Simulation summary

r2SCAN run on monoclinic LiBO2 finished: volume = 9 Å³/atom; vs measured: volume 9.26 Å³/atom (diffraction)
PBEsol run on V2Ti (Fd-3m, #227), uniaxial strain ∥ [111]: +0.75% finished: volume = 14 Å³/atom